Computed values

Formula	Symmetry	Functional	Result	measured
orthorhombic Bi7O6F9	Aem2	DFT-HSE06	theoretical minimum direct energy gap 4.36 eV	-
orthorhombic-I ZrO2	Pbca	DFT-HSE06	theoretical minimum direct energy gap 5.52 eV	ZrO2 (monoclinic, P21/c): smallest direct gap = 5.3 eV (electron energy loss spectroscopy)
delta-Y2S3	-	DFT-r2SCAN	theoretical minimum direct energy gap 1.87 eV	band gap = 2.58 eV (monoclinic)
hexagonal InTe	P63/mmc	DFT-HSE06	theoretical minimum direct energy gap 1.08 eV; theoretical energy gap including spin-orbit interaction 0.90 eV	InTe (P63/mmc): band gap = 1.8 eV (film, 2 layers, scanning tunnelling spectroscopy), band gap = 2.1 eV (film, 1 layer, scanning tunnelling spectroscopy)
orthorhombic ZrCuRbTe3	Cmcm	r2SCANh	theoretical minimum direct energy gap 0.36 eV; ρ 5.53 g/cm3; E_hull (compound itself excluded from the hull) -25 meV per atom	-
chalcopyrite MgSiAs2	-	DFT-HSE06	theoretical minimum direct energy gap 1.80 eV; theoretical energy gap including spin-orbit interaction 1.75 eV	band gap = 1.83 eV
InSiS3	P-31m	DFT-HSE06	theoretical minimum direct energy gap 3.00 eV; theoretical energy gap including spin-orbit interaction 2.56 eV; ρ 3.13 g/cm3; E_hull (compound itself excluded from the hull) 45 meV per atom	-
rhombohedral ScBiTe3	R3m	DFT-HSE06	theoretical minimum direct energy gap 1.56 eV; theoretical energy gap including spin-orbit interaction 0.15 eV	-